Calculated properties

## tungstic oxide (WO3) in P-421m, (001) biaxial strain, ε = +1.2%
PBE results
volume: 14.4 Å³/atom
experiment: unstrained WO3 (P21/c): volume 13.24 Å³/atom (diffraction)

## yttrium scandium indium nitride (YScInN3) in P3m1
PBEsol results
volume: 12.6 Å³/atom

## ordered Hf0.5Zr0.5GeO4 in P2
MACE-MPA-0 (machine-learned potential) results
volume: 11.1 Å³/atom

## strontium stannate (SrSnO3) in Imma
rigid-ion Morse (force field) results
volume: 13.4 Å³/atom
experiment: SrSnO3 (Pnma): volume 13.13 Å³/atom (diffraction)